First-principles data

At the HSE level, RuCu8 (I4/mmm, #139) shows a volume of 12.2 Å³ per atom.
At the GGA-PBEsol level, La4InTe3 (I4/mmm, #139) shows a volume of 33.0 Å³ per atom.
According to r²SCAN, Cs2ThCl6 (Fm-3m, #225) has a volume of 35.3 Å³ per atom. As measured, Cs2ThCl6 (P-3m1) has a volume of 33.68 Å³/atom (diffraction).
According to GGA-PBEsol, NbV6Mo2 (C2/m, #12) has a volume of 14.0 Å³ per atom.
According to GGA-PBEsol, ordered Cs0.5Li0.5I (Immm, #71) has a volume of 40.8 Å³ per atom.
According to PET-MAD-S 1.6+D3(BJ) (machine-learned potential), NbS2F2 (P-1) has a volume of 16.4 Å³ per atom.
At the r2SCAN+rVV10 level, Pt2NiSi4 (R-3m, #166) shows a volume of 14.8 Å³ per atom.
At the GGA-PBEsol level, SrCa3Al4O10 (P1) shows a volume of 11.5 Å³ per atom.